First-principles data

At the DFT-PBEsol level, Ti2CN (#123) shows a volume of 9.6 Å³/atom. As measured, CuTi (P4/nmm) has a volume of 14.22 Å³/atom (diffraction). At the RPBE level, B11 CuTi shows a volume of 14.9 Å³/atom. At the PET-OMat-S (machine-learned potential) level, Ir3Rh intermetallic (#12) shows a volume of 14.4 Å³/atom. In the lab, In2O3 (R-3c) shows a volume of 12.61 Å³/atom (diffraction). At the DFT-PBEsol level, In2O3 (indium oxide) (#152) shows a volume of 12.2 Å³/atom.